First-principles data

## ScCdPt$_{4}$ (F$\bar{4}$3m)
MACE-MPA-0 (machine-learned potential) results
mean atomic volume: 17.7 Å³/atom

## Ga$_{3}$AlP$_{3}$Sb (R3m)
r²SCAN results
mean atomic volume: 22.4 Å³/atom

## Ra3BaO4 (Cmmm), on the lattice of Ra3SrO4
r²SCAN results
static dielectric constant κ: 64.8

## MgZnSe$_{2}$ (R3m)
PBEsol results
long-wavelength index of refraction (isotropic average): 2.457

## Au2MgZnAs2 (P-4m2)
rev-vdW-DF2 results
formation energy from the elements: -0.08 eV/atom

## Al$_{3}$P$_{2}$As (Imm2), +1.5% biaxial strain in the (100) plane, other dimensions held
HSE06 results
calculated direct band gap: 2.257 eV

## zinc telluride (P6$_{4}$22), -2.4% biaxial strain in the (11-20) plane
SevenNet-0+D3(BJ) (machine-learned potential) results
lowest q = 0 optical phonon frequency ν$_{opt}$ (minus sign if imaginary): 23.08 1/cm

## Sc2C (Pnnm)
HSE06 results
remark: doubtful: it includes the strain energy of another functional's geometry
formation energy from the elements: -0.51 eV/atom

## Ge$_{3}$Si$_{7}$ (R3m)
Tersoff (force field) results
mean atomic volume: 20.8 Å³/atom

## Sn$_{2}$Hg$_{2}$ZnS$_{5}$ (R3m)
PET-MAD-S 1.6 (machine-learned potential) results
lowest q = 0 optical phonon frequency ν$_{opt}$ (minus sign if imaginary): -34.47 1/cm

## WMoTiC$_{3}$ (P$\bar{6}$)
HSE06 results
mean atomic volume: 10.3 Å³/atom

## La$_{2}$ScSnN (P4/mmm), on the lattice of La2YSnN
r²SCAN results
c-axis resistivity–mean free path product: 13.10 10⁻¹⁶ Ω m²

## SrCa$_{2}$As$_{2}$ (P$\bar{3}$m1)
PET-OMat-S+D3(BJ) (machine-learned potential) results
lowest q = 0 optical phonon frequency ν$_{opt}$ (minus sign if imaginary): 98.54 1/cm
lattice thermal conductivity (κ$_{xx}$ + κ$_{yy}$ + κ$_{zz}$)/3 at 300 K: 3.182 W/m·K
300 K lattice thermal conductivity (LTC) transverse to the c axis: 3.008 W/m·K
c-axis component of the lattice thermal conductivity tensor at 300 K: 3.529 W/m·K
isotropic average of the lattice thermal conductivity tensor at 300 K in the absence of isotopic disorder: 3.193 W/m·K

## TiAg (P4/mmm)
LDA results
electronic DOS in a window of about ±0.4 eV centered on the Fermi energy: 1.243 states/eV per atom
frequency of the highest optical mode at Γ in the computed cell: 261.8 1/cm

## cobalt phosphosulphide (Pmn2$_{1}$), +2% uniaxial strain along [100], other dimensions held
PET-OMat-S (machine-learned potential) results
lowest q = 0 optical phonon frequency ν$_{opt}$ (minus sign if imaginary): 187.2 1/cm

## CaLaN$_{4}$ (C2)
r²SCAN+SOC results
formation energy from the elements: -0.82 eV/atom

## rhombohedral KRb2InCl6 (R-3)
r²SCAN results
static dielectric constant κ: 6.6

## Ca$_{2}$SnF$_{8}$ (C2/m)
r²SCAN results
remark: without LO-TO splitting
highest optical phonon frequency at Γ: 626 1/cm

## W$_{3}$Mo (Ama2)
optB88-vdW results
remark: doubtful
electronic DOS in a window of about ±0.2 eV centered on the Fermi energy: 0.380 states/eV per atom

## LaOBr (P4/nmm)
evGW0@PBEsol results
calculated direct band gap: 7.577 eV
experiment: optical gap 5.35 eV (powder, diffuse reflectance edge)

## Sr$_{2}$Ir$_{3}$Cu (R$\bar{3}$m)
PET-OMat-S (machine-learned potential) results
lowest q = 0 optical phonon frequency ν$_{opt}$ (minus sign if imaginary): 36.15 1/cm

## La$_{2}$Rh (R$\bar{3}$m)
rMGGAC results
calculated band gap: 0.00 eV

## ZrTiPt (P4/nmm)
PBEsol results
mean atomic volume: 17.5 Å³/atom

## Ga2AlAsSb2 (P3m1), +2.25% uniaxial strain along [0001], other dimensions held
LAK results
electronic DOS in a window of about ±0.2 eV centered on the Fermi energy: 0.021 states/eV per atom